Calculated properties

formula & space group & theory & mean atomic volume [Å3/atom] & measured \\
\hline
Zn$_5$Ga$_{10}$Se$_{12}$S$_8$ & I$\bar{4}$ & r²SCAN+rVV10 & 22.3 & - \\
AgHfF$_7$ & P2$_1$ & r²SCAN+rVV10 & 12.8 & - \\
MgAl$_2$Te$_4$ & R$\bar{3}$m & r²SCAN+rVV10 & 30.8 & - \\
C15 LaRu$_2$ & - & r²SCAN+rVV10 & 18.7 & volume 19.49 Å³/atom (diffraction) \\
Ba$_3$Pd$_2$ & P6$_3$/mmc & r²SCAN & 41.0 & - \\
MgIn2As2 & P63/mmc & HSE06 & 24.8 & - \\
SmZnAsO & P4/nmm & r²SCAN & 17.9 & - \\
Ta$_5$C$_3$N$_3$ & Cmcm & r²SCAN & 11.7 & - \\
Mg$_2$Sc$_2$Ti$_2$O$_9$ & P$\bar{3}$c1 & HSE06 & 10.6 & - \\
CuMg$_{30}$GaV$_{16}$O$_{72}$ & P3 & r²SCAN & 9.9 & - \\
alpha-Li2IrO3 & C2/m & r²SCAN & 8.9 & - \\
Ba13LaAcSn13O42 & P1 & B3LYP & 14.9 & - \\